DFT results

Y3PtAl3Si2 (P-62m), (10-10) surface, 17.8 Å film by MS-B86bl (remark: doubtful: it includes the strain energy of another functional's geometry) => γ_surf 1.10 J m-2
AlCo4Ti3 (P4/mmm), mercury-for-aluminum substitution, substituted fraction x = 1/4 by r2SCAN (remark: doubtful: two programs disagree under PBEsol) => total spin magnetic moment of the cell 10.87 Bohr magnetons
tetragonal spinel Rh2CuO4 by r2SCAN => lattice constant a 6.016 Å, cell length c 8.503 Å [experiment: a = 6.176, c = 7.901 Å (295 K, diffraction)]
trinickel carbide (R-3c), tantalum-for-nickel substitution, substituted fraction x = 1/24 by r2SCAN => energy of substitution -0.24 eV
AlZnPdTi (F-43m) by PBEsol => K0 146 GPa
NbYSi (I4/mmm), (001) slab, film thickness 15.5 Å by r2SCAN => work function φ 2.60 eV
NiYLa2 (P4mm), (110) slab, film thickness 9.8 Å by HSE06 => calculated band gap 0.00 eV
In2AlCu2Ni2 (Amm2) by r2SCAN => DOS within ~0.4 eV of EF 0.370 states/eV per atom